First-principles data

According to LAK, HfTi2O (space group Cmmm, No. 65) has an average volume per atom of 15.0 Å^3/atom. When AgCNS (C2/c) is measured, the volume is 17.71 Å³/atom (diffraction). According to HSE06, AgCNS (space group Cm, No. 8) has an average volume per atom of 23.6 Å^3/atom.